{"formula": "YSc2In2N5", "sg": "C2/m", "case": "(100) surface, 4.7 Å film", "xc": "PBEsol", "nearest-neighbor distance averaged over all atoms [angstrom]": 2.122, "film thickness measured between the outermost atomic centers [angstrom]": 3.479, "smallest interatomic separation [angstrom]": 2.024}
{"formula": "BeCdZnSe3", "sg": "P3m1", "case": "(11-20) surface, 5.9 Å film", "xc": "PBEsol", "ionization energy [eV]": 5.81}
{"formula": "rhombohedral Sb2SeTe2", "sg": "#160", "case": "two-dimensional structure, 3-layer-thick film", "xc": "PBE+D3(BJ)", "cleaving energy [J/m²]": 0.52}
{"formula": "tetragonal ordered SrHf0.5Zr0.5O3", "sg": "#127", "case": "neutral Zr on the Hf site, 40-atom supercell, elemental reference states", "xc": "PET-OMat-S (machine-learned potential)", "formation energy E_f [eV]": 0.46}
{"formula": "tetragonal Hf2Ge", "sg": "#140", "case": "neutral Hf vacancy defect, Hf-rich case, periodic cell with 24 atoms", "xc": "MACE-MPA-0 (machine-learned potential)", "formation energy E_f [eV]": 3.26}
{"formula": "Al3BP4", "sg": "Cm", "xc": "PBE0@PBE", "calculated band gap E_g [eV]": 2.22}
{"formula": "Rb3Ge3BrCl2I6", "sg": "Cm", "xc": "PBEsol", "mean nearest-neighbour distance of Br [angstrom]": 2.544, "mean nearest-neighbour distance of Cl [angstrom]": 2.350}
{"formula": "B2 NiAl", "case": "(110)-oriented surface, film 12.3 angstroms in thickness", "xc": "optB86b-vdW", "remark": "doubtful: it includes the strain energy of another functional's geometry", "surface formation energy [J/m²]": 1.87}
{"formula": "rhombohedral ordered AlP0.5As0.5", "sg": "#160", "case": "neutral Al vacancy defect (next to 3 As and 1 P), +1% biaxial strain in the (0001) plane (cubic {111}), 64-atom supercell", "xc": "HSEsol", "calculated largest energy gap near the Fermi level [eV]": 0.977, "calculated electronic gap between occupied and empty levels [eV]": 0.594, "total spin magnetic moment of the cell [μ_B]": 3, "maximum local spin moment [μ_B]": 0.281}
{"formula": "orthorhombic InB2Sb3", "sg": "#44", "xc": "PBE", "volume [Å3/atom]": 23.2}
{"formula": "MgAg", "sg": "R-3m", "case": "(10-10) surface, 6.0 Å film", "xc": "PBE", "WF [eV]": 3.39}
{"formula": "orthorhombic Zr3RhCu2", "sg": "#65", "case": "(100)-oriented surface, film 6.8 angstroms in thickness", "xc": "PBEsol", "D(E) averaged from about 0.2 eV below to about 0.2 eV above E_F [states/eV per atom]": 1.255}
{"formula": "cubic KRbWCl6", "sg": "#216", "case": "Mo on the W site, 1/4 substitution", "xc": "PBEsol", "a [angstrom]": 9.766, "⟨d_NN⟩ (dopant site, 6-fold coordination) [angstrom]": 2.375, "change in cell volume per atom [%]": 0.065}
{"formula": "tetragonal Na3VO4", "sg": "#121", "case": "Sn on the vanadium site, 1/4 substitution", "xc": "r2SCAN", "total spin magnetic moment of the cell [μ_B]": 0.999, "maximum local spin moment [μ_B]": 0.201}
{"formula": "cubic ordered Al0.25Ga0.75Sb", "sg": "#215", "case": "Ge on the Sb site, 12.5% Ge substitution", "xc": "PBE", "a [angstrom]": 6.156, "⟨d_NN⟩ (dopant site, 4-fold coordination) [angstrom]": 2.512, "change in cell volume per atom [%]": -2.585}
{"formula": "monoclinic ordered Ga0.75Al0.25As", "sg": "#8", "case": "(010)-oriented surface, film 8.2 angstroms in thickness", "xc": "HSE06@PBE", "ionization energy [eV]": 5.44}
{"formula": "rhombohedral CaLa2SnO6", "sg": "#148", "case": "Sb on the Sn site, 1/4 substitution", "xc": "vdW-DF", "calculated largest energy gap near the Fermi level [eV]": 2.372, "calculated electronic gap between occupied and empty levels [eV]": 0.000}
{"formula": "Ti3In", "case": "(0001)-cut slab, about 7 Å thick, with hafnium in place of the outermost indium", "xc": "PBE", "D(E) averaged from about 0.2 eV below to about 0.2 eV above E_F [states/eV per atom]": 1.677, "degree of spin polarisation around E_F [%]": 16.83, "maximum local spin moment [μ_B]": 0.522}
{"formula": "orthorhombic ordered TiW0.5Mo0.5Si2", "sg": "#25", "case": "Sb on the Si site (next to 2 Mo, 6 Si, 3 Ti and 1 W), 6.25% Sb substitution", "xc": "PBE", "D(E) averaged from about 0.4 eV below to about 0.4 eV above E_F [states/eV per atom]": 0.497}
{"formula": "monoclinic YScAl4N6", "sg": "#8", "case": "C on the N site (next to 2 Al), 5.56% C substitution", "xc": "LDA", "total spin magnetic moment of the cell [μ_B]": 1, "maximum local spin moment [μ_B]": 0.369}
{"formula": "delafossite CuAlO2", "sg": "#166", "xc": "MACE-MPA-0 (machine-learned potential)", "volume [Å3/atom]": 10.3, "measured": "volume = 10.04 Å³/atom (diffraction)"}
{"formula": "SnSi3", "sg": "Pmma", "case": "(100) surface, 8.0 Å film, hydrogen-capped", "xc": "PBE", "ionization energy [eV]": 4.54}
{"formula": "cubic Ru", "sg": "#225", "xc": "PBE", "B_0 [GPa]": 309, "measured": "Ru (P63/mmc): bulk modulus = 320.8 GPa (300 K)"}
{"formula": "wurtzite InN", "sg": "#186", "case": "(11-20)-oriented surface, film 7.1 angstroms in thickness", "xc": "PBE", "nearest-neighbor distance averaged over all atoms [angstrom]": 2.117, "film thickness measured between the outermost atomic centers [angstrom]": 5.442, "smallest interatomic separation [angstrom]": 2.079}
{"formula": "orthorhombic Al3SbAs2", "sg": "#36", "xc": "r2SCAN", "reciprocal of the direction-averaged inverse hole effective mass [m₀]": 0.302}
{"formula": "tetragonal InTe", "sg": "I4/mcm", "case": "(101) surface, 11.1 Å film", "xc": "PBE", "electron affinity [eV]": 4.17}
{"formula": "tetragonal ordered Hf0.25Zr0.75O2", "sg": "#121", "xc": "r2SCAN", "calculated largest energy gap near the Fermi level [eV]": 4.694, "calculated electronic gap between occupied and empty levels [eV]": 4.694}
{"formula": "monoclinic ordered LaBr2.5Cl0.5", "sg": "#6", "xc": "PBEsol", "crystal density [g/cm³]": 5.016, "nearest-neighbor distance averaged over all atoms [angstrom]": 3.022, "a [angstrom]": 7.768, "b-axis lattice constant [angstrom]": 4.423, "cell length c [angstrom]": 7.827, "angle β between the conventional lattice vectors a and c [degrees]": 118.7}
{"formula": "monoclinic Sn2Si4C5Ge", "sg": "#8", "xc": "r2SCAN", "mean interatomic distance between tin and its 2 nearest neighbouring atoms [angstrom]": 2.163}
{"formula": "tetragonal NaLiCu2TiSe4", "sg": "#111", "xc": "PBEsol", "average electron effective mass [m₀]": 1.24}
{"formula": "monoclinic Na2CoRuO4", "sg": "#12", "xc": "r2SCAN", "maximum local spin moment [μ_B]": 2.694}
{"formula": "cubic Fe", "sg": "#225", "case": "(111)-oriented surface, film 5.9 angstroms in thickness", "xc": "PBEsol", "magnetic moment per atom [μB/atom]": 1.00}